First-principles data

According to DFT (r2SCAN), zinc oxide (F-43m) has a directionally averaged lattice thermal conductivity κL at 300 K of 54.10 W/m·K. When ZnO (wurtzite, P63mc) is measured, the thermal conductivity is 0.54 W/(cm K) (approximate value).
According to DFT (r2SCAN), Mg3ZnO4 (Pmm2) has a directionally averaged lattice thermal conductivity κL at 300 K of 28.17 W/m·K and an isotropic average of the lattice thermal conductivity tensor at 300 K in the absence of isotopic disorder of 29.13 W/m·K.
According to DFT (r2SCAN), ferroelectric lithium niobate has a directionally averaged lattice thermal conductivity κL at 300 K of 4.737 W/m·K, a phonon thermal conductivity perpendicular to the c-axis at 300 K of 4.259 W/m·K, a κph ∥ c at 300 K of 5.695 W/m·K and an isotropic average of the lattice thermal conductivity tensor at 300 K in the absence of isotopic disorder of 4.747 W/m·K. In the lab, it shows a thermal conductivity of 4.6 W/(m K), a thermal conductivity of 4.5 W/(m K) (single crystal, in the basal plane, 300 K) and a thermal conductivity of 4.4 W/(m K) (single crystal, along c, 300 K).
According to PET-OMat-S (machine-learned potential), CaMg2Sb2 (P-3m1) has a directionally averaged lattice thermal conductivity κL at 300 K of 4.449 W/m·K, a phonon thermal conductivity perpendicular to the c-axis at 300 K of 4.463 W/m·K, a κph ∥ c at 300 K of 4.423 W/m·K and an isotropic average of the lattice thermal conductivity tensor at 300 K in the absence of isotopic disorder of 4.489 W/m·K. In the lab, it shows a thermal conductivity of 4.55 W/(m K) (polycrystal, 295 K, laser flash).
According to DFT (r2SCAN), MgZnTe2 (R3m) has a directionally averaged lattice thermal conductivity κL at 300 K of 9.675 W/m·K, a phonon thermal conductivity perpendicular to the c-axis at 300 K of 9.900 W/m·K, a κph ∥ c at 300 K of 9.226 W/m·K and an isotropic average of the lattice thermal conductivity tensor at 300 K in the absence of isotopic disorder of 10.07 W/m·K.
At the PET-OMat-S (machine-learned potential) level, LuAP (R3c) shows a directionally averaged lattice thermal conductivity κL at 300 K of 9.046 W/m·K, a phonon thermal conductivity perpendicular to the c-axis at 300 K of 8.816 W/m·K, a κph ∥ c at 300 K of 9.507 W/m·K and an isotropic average of the lattice thermal conductivity tensor at 300 K in the absence of isotopic disorder of 9.049 W/m·K. Measurements on LuAlO3 (perovskite, Pnma) find a thermal conductivity of 11 W/(m K) (single crystal, undoped, approximate literature average).
According to DFT (r2SCAN), zincblende cadmium selenide has a directionally averaged lattice thermal conductivity κL at 300 K of 9.144 W/m·K and an isotropic average of the lattice thermal conductivity tensor at 300 K in the absence of isotopic disorder of 9.484 W/m·K. In experiments on CdSe (P63mc), the thermal conductivity is 9 W/(m K) (295 K).
At the PET-MAD-S 1.6 (machine-learned potential) level, chalcostibite CuSbS2 (Pnma) (-1.5% uniaxial strain along [100]) shows a directionally averaged lattice thermal conductivity κL at 300 K of 2.574 W/m·K and an isotropic average of the lattice thermal conductivity tensor at 300 K in the absence of isotopic disorder of 2.581 W/m·K. As measured, unstrained CuSbS2 (Pnma) has a thermal conductivity of 1.5 W/(m K) (300 K).
According to PET-OMat-S (machine-learned potential), ScGaAlN3 (I4mm) (pressure: 10 GPa) has a directionally averaged lattice thermal conductivity κL at 300 K of 6.521 W/m·K, a phonon thermal conductivity perpendicular to the c-axis at 300 K of 7.318 W/m·K, a κph ∥ c at 300 K of 4.928 W/m·K and an isotropic average of the lattice thermal conductivity tensor at 300 K in the absence of isotopic disorder of 6.534 W/m·K.
According to PET-OMat-S (machine-learned potential), zinc-blende InSb (F-43m) has a directionally averaged lattice thermal conductivity κL at 300 K of 10.91 W/m·K and an isotropic average of the lattice thermal conductivity tensor at 300 K in the absence of isotopic disorder of 10.96 W/m·K. As measured, it has a thermal conductivity of 0.166 W/(cm K) (298 K).
According to DFT-PBEsol, cubic gallium antimonide (pressure: 3 GPa) has a directionally averaged lattice thermal conductivity κL at 300 K of 31.62 W/m·K and an isotropic average of the lattice thermal conductivity tensor at 300 K in the absence of isotopic disorder of 32.65 W/m·K. Measurements on GaSb (cubic, F-43m) at ambient pressure find a thermal conductivity of 0.35 W/(cm K), or 35 W/(m K) (298 K).
According to PET-OMat-S (machine-learned potential), B4P2AsSb (Amm2) (pressure: 5 GPa) has a directionally averaged lattice thermal conductivity κL at 300 K of 211.4 W/m·K and an isotropic average of the lattice thermal conductivity tensor at 300 K in the absence of isotopic disorder of 249.1 W/m·K.